Computed values

AgZn2InPo4 (I-4), no spin / hybrid DFT (HSE06) / formation energy from the elements: -0.32 eV per atom
BaTi6O13 (barium hexatitanate) (P-1) / DFT (r2SCAN) / V/N: 13.4 Å³/atom; vs expt.: volume = 11.44 Å³/atom (diffraction)
Hg4BeSe5 (I-4), Cu_i / r²SCAN+rVV10 (remark: may include the filling of a band) / E_b of one added Cu atom: -1.23 eV
YNbSi (P4/nmm) / DFT (PBEsol) (remark: the magnetic order is undecided) / largest local moment: 0.16 Bohr magnetons / saturation magnetization: 0.10 T / absolute spin polarisation at the Fermi level: 4 % / energy of the lowest non-ferromagnetic order relative to the ferromagnetic state: 2 meV per magnetic atom
KCaFe4P4 (P4/mmm) / DFT (PBEsol) / modulus of elasticity in shear: 57 GPa / Young's modulus E: 138 GPa
Hg3In2Se5S (R3), (02-21) surface / r²SCAN+rVV10 (remark: perhaps lowered by a distortion) / surface energy per unit area: 0.43 J/m^2
Fe2CoB2 (P4/mbm), (211) surface / DFT (r2SCAN) / surface energy per unit area: 2.67 J/m^2
Mg3CdSe4 (Pmn21) / hybrid DFT (HSE06) / calculated minimum vertical gap between the valence and conduction bands: 3.14 eV / calculated fundamental gap including spin–orbit effects: 3.00 eV
HfPtZn (Pnma), (100) surface / DFT (r2SCAN) / vacuum work function: 4.41 eV
ordered PbCu2Hg0.6Zn0.4S4 (C2) / DFT (r2SCAN) / V/N: 21.6 Å³/atom
PtAs (P63/mmc) / DFT (r2SCAN) / modulus of elasticity in shear: 23 GPa / Young's modulus E: 65 GPa
Ga4GeSb2Te (I-42m), (101) surface / DFT (r2SCAN) / surface energy per unit area: 0.64 J/m^2
Dy2Cu12Ga5 (R-3m), (10-11) surface / DFT (r2SCAN) / surface energy per unit area: 1.34 J/m^2
alpha-B2O3 (P3121) / hybrid DFT (HSE06) / calculated minimum vertical gap between the valence and conduction bands: 8.72 eV
BiTiRuO6 (P312) / DFT (r2SCAN) / modulus of elasticity in shear: 67 GPa / Young's modulus E: 174 GPa
LaGaTe2 (R-3m) / HSE06+D3 / calculated E_g: 0.78 eV
Pd12Au3Sb (P4/mmm) / DFT (r2SCAN) / incompressibility: 172 GPa
ordered Sn0.25Ge0.75Te (R3m), Zn_i / the study of a defect (r²SCAN+rVV10, against HSE06's band edges) / defect formation energy at mid-gap under the most favorable growth conditions: 2.42 eV / ΔE_f of the interstitial (E_F at mid-gap, μ of the pure element): 1.49 eV
ordered Mg0.2Hg0.8O (I-4m2) / r²SCAN+rVV10 / V/N: 16.0 Å³/atom
KLi3SiO4 (I4/m), (110) surface, another termination / DFT (r2SCAN) (remark: may be polar) / surface energy per unit area: 1.21 J/m^2
Al2SiTe (P-3m1) / hybrid DFT (HSE06) / calculated minimum vertical gap between the valence and conduction bands: 0.68 eV / calculated fundamental gap including spin–orbit effects: 0.45 eV
UHfNb2C4 (P2/m), neutral V_C / r²SCAN with the RPA's correction / RPA-corrected carbon vacancy formation energy: 1.56 eV
Hf4SiN3 (P63/mmc), Co_i / DFT (r2SCAN) / ΔV on adding one Co atom: 7.8 Å³ / change in the cell's net magnetic moment due to a single cobalt interstitial: 0.00 Bohr magnetons
NaHg3 (P63/mmc) / DFT (r2SCAN) / formation energy from the elements: -0.22 eV per atom
Y2GeSe4 (Fd-3m) / r²SCAN+rVV10 / formation energy from the elements: -1.54 eV per atom
In2SnS (I-42d) / r²SCAN+rVV10 / modulus of elasticity in shear: 17 GPa / Young's modulus E: 46 GPa
Co (cobalt metal) (Fm-3m), N_i / DFT (r2SCAN) / E_b of one added N atom: -1.15 eV / ΔV on adding one N atom: 7.5 Å³ / change in the cell's net magnetic moment due to a single nitrogen interstitial: -0.58 Bohr magnetons
beta-InGaO3 / DD-r²SCANH with spin-orbit coupling / energy by which the lowest direct gap exceeds the band gap with the DD-r2SCANH functional: 0.06 eV
Ag2CdGeTeSe3 (Cm) / a search for surface states (r²SCAN+rVV10) (remark: may differ on a face or cut of like energy; a learned potential puts a cut that couldn't be used 0.07 J/m² lower; a narrow gap among heavy atoms, without spin-orbit coupling) / calculated extent of unoccupied surface states into the band gap: 0.00 eV / calculated extent of occupied surface states into the band gap: 0.00 eV / calculated portion of the bandgap spanned by surface states: 0.00 eV
Ho2ZnS4 (Pnma), Ca_Ho / the study of a defect in DD-RSH-CAM (with r²SCAN's lattice and size correction) (remark: 4f levels left out) / E_C − E_D (DD-RSH-CAM): 2.93 eV / DD-RSH-CAM acceptor transition level of the defect relative to the valence band maximum: 0.96 eV / deepest defect level from the nearest band edge (DD-RSH-CAM): 0.96 eV
Zr3Tc2Ag (P4/mmm), (001) surface / BEEF-vdW, on RPBE's structures / E_ads(O) from BEEF-vdW: -2.60 eV
Ti3N (R-3c), (01-12) surface / DFT (r2SCAN) / vacuum work function: 3.88 eV